{"compound": "magnesium oxide MgO", "space_group": "Fm-3m", "system": "ε = +1.5% along [111], all other strain components zero", "method": "DFT-PBEsol", "calculated smallest direct gap [eV]": 4.452, "experiment": "unstrained MgO (rock salt, Fm-3m): band gap = 7.83 eV"}
{"compound": "BaCaTe2", "space_group": "R3m", "system": "on the lattice of BaSrTe2", "method": "DD-RSH-CAM", "calculated smallest direct gap [eV]": 3.193}